Simulation summary

Task: estimate the HSE result for a (010)-oriented surface of monoclinic Ge₃STe₂ (Cm) (8.1-Å-thick slab).
Answer: calculated band gap 1.14 eV

Task: estimate the SevenNet-l3i5 (machine-learned potential) result for rhombohedral InGaNSb (R3m).
Answer: volume per atom 22.5 A^3/atom

Q: What does GGA-PBE give for zinc-blende GaAs (F-43m)?
A: The bulk elastic modulus is 61 GPa.
When it is measured, the bulk modulus is 76.9 GPa (extrapolated to 0 K).

Q: What does GGA-PBE give for a neutral C interstitial in CuAlCr4S8 (F-43m) (28-atom cell)?
A: The greatest distance moved by any host atom is 0.901 angstrom.

Task: estimate the PW91 result for the (100) surface of Nb2AsP (Imm2) (8.4 Å film).
Answer: density of states within about 0.2 eV of the Fermi energy 0.697 states/eV per atom

Q: What does GGA-PBEsol give for a (010)-oriented surface of monoclinic ordered Hf₀.₅Zr₀.₅O₂ (Pc) (5.0-Å-thick slab)?
A: The conduction band minimum below the vacuum level is 3.79 eV.

Task: estimate the r2SCAN+SOC result for monoclinic In₂Te₂S (Cm) (remark: doubtful: it includes the strain energy of another functional's geometry).
Answer: E_mix (ref. In₂Te₃ and In₂S₃, both Imm2) 30.22 meV per atom

Task: estimate the GGA-PBEsol result for a (112̄0)-oriented surface of rhombohedral BaPbH₆ (R3̄m) (10.9-Å-thick slab).
Answer: specific surface energy 0.25 J/m^2

Task: estimate the GGA-PBEsol result for trigonal AuGaTe₂ (P3m1).
Answer: calculated band gap 0.00 eV

Task: estimate the GGA-PBE result for Cu_Ru in rhombohedral RuNiAl₄ (R3̄m) (1 out of 4) (remark: doubtful: it includes the strain energy of another functional's geometry).
Answer: ΔE_sub 0.23 eV

Task: estimate the GGA-PBE result for a (100)-oriented surface of rhombohedral Hf₅C₂N₃ (R3̄m) (5.6-Å-thick slab).
Answer: average nearest-neighbour interatomic distance 2.070 angstrom, slab thickness d between the centres of the outermost atoms 4.625 angstrom and smallest interatomic separation 2.009 angstrom

Task: estimate the DFT-LDA result for hexagonal RuIr (P6̄m2).
Answer: density of states within about 0.4 eV of the Fermi energy 0.952 states/eV per atom

Task: estimate the r2SCAN+rVV10 result for tetragonal Ta₂Se (P4/nmm).
Answer: density of states within about 0.4 eV of the Fermi energy 0.513 states/eV per atom

Task: estimate the r²SCAN result for Sb_Te (site 4 of 4) in orthorhombic Mo₃ReTe₈ (Pmm2) (12.5% Sb substitution).
Answer: density of states within about 0.4 eV of the Fermi energy 0.460 states/eV per atom

Task: estimate the GGA-PBEsol result for the (010) surface of MgZnO2 (Pmc21) (16.8 Å film).
Answer: calculated minimum vertical band gap 1.658 eV
In experiments on MgZnO2 (alloy, P63mc), the band gap is 4.5 eV (film).

Task: estimate the PET-OMat-S (machine-learned potential) result for a (010)-oriented surface of monoclinic CaSb₂ (P2₁/m) (4.3-Å-thick slab).
Answer: specific surface energy 0.43 J/m^2

Q: What does GGA-PBE give for neutral V_Mo in tetragonal Ti₂Mo₂CN (I4̄m2) (supercell of 30 atoms)?
A: The density of states within about 0.4 eV of the Fermi energy is 0.649 states/eV per atom.

Q: What does GGA-PBE give for Cd_In (site 1 of 4) in trigonal In₂GaN₃ (P3m1) (25% Cd substitution)?
A: The a is 3.440 angstrom, the unit cell dimension c is 17.22 angstrom, the average of the 4 shortest interatomic distances from the doping site is 2.222 angstrom and the lattice volume change on a per-atom basis is 0.373 %.

Task: estimate the PET-OMat-S (machine-learned potential) result for a (100)-oriented surface of tetragonal LaCuCoGe₂ (I4̄m2) (6.2-Å-thick slab).
Answer: specific surface energy 1.17 J/m^2

Task: estimate the PET-OMat-S (machine-learned potential) result for neutral V_Sb (site 3 of 3) in monoclinic ordered Ga₀.₅Al₀.₅As₀.₂₅Sb₀.₇₅ (Pm) (32-atom supercell, referenced to the pure elements).
Answer: ΔEf 2.42 eV

Task: estimate the GGA-PBE result for a (101̄0)-oriented surface of hexagonal CoAl (P6₃/mmc) (4.6-Å-thick slab) (remark: doubtful: the cells may differ in a second way, such as a distortion that only some of them made, so their differences needn't come from the stated change).
Answer: magnetic moment per atom 0.28 μB per atom

Q: What does rev-vdW-DF2 give for a two-dimensional crystal of monoclinic HfSnS₂Se₂ (P2/m) (2 monolayers)?
A: The density of states within about 0.2 eV of the Fermi energy is 0.221 states/eV per atom.

Q: What does GGA-PBE give for trigonal CoNi₂Si₆ (P3̄m1)?
A: The density of states within about 0.4 eV of the Fermi energy is 0.214 states/eV per atom.

Task: estimate the GGA-PBEsol result for orthorhombic PdNiGe₂ (Pmn2₁).
Answer: a 3.516 angstrom, b 5.536 angstrom, unit cell dimension c 5.977 angstrom, ρ_calc 8.860 g/cm^3, average nearest-neighbour interatomic distance 2.405 angstrom and smallest interatomic separation 2.397 angstrom